GeHfO₃ (#221) | r2SCAN | volume per atom: 13.6 Å³/atom
AuAg3In3Ga (Amm2), -3% biaxial strain in the (010) plane | AM05 | volume per atom: 18.9 Å³/atom
Ga₂In₂SSe₃ (#156), +2.4% biaxial strain in the (0001) plane | vdW-DF | volume per atom: 31.2 Å³/atom
Hf2ZrTiO8 (Cmmm), +1.2% biaxial strain in the (010) plane | PET-OMat-S (machine-learned potential) | volume per atom: 12.5 Å³/atom
Ti4GeSi3 (R3) | LDA | volume per atom: 14.7 Å³/atom
TiO₂ (#227) | PBE | volume per atom: 24.8 Å³/atom; vs experimental value: TiO2 (P42/mnm): volume = 10.38 Å³/atom (diffraction)
Si₈C₃Ge₅ (#6) | GFN1-xTB (tight binding) | volume per atom: 18.7 Å³/atom
ZrTiO4 (Cm), +3% biaxial strain in the (001) plane | rigid-ion Morse (force field) (remark: doubtful) | volume per atom: 14.3 Å³/atom
wurtzite AlAs | r2SCAN | volume per atom: 22.9 Å³/atom; vs experimental value: AlAs (F-43m): volume = 22.67 Å³/atom (diffraction)
SnTi₂PbO₆ (#123) | MACE-MPA-0 (machine-learned potential) | volume per atom: 12.4 Å³/atom
PbSi4C3Ge2 (R3m), at 4 GPa | r²SCAN+rVV10 | volume per atom: 14.6 Å³/atom
SnGeSi₂O₈ (#47) | MACE-MPA-0+D3(BJ) (machine-learned potential) | volume per atom: 9.5 Å³/atom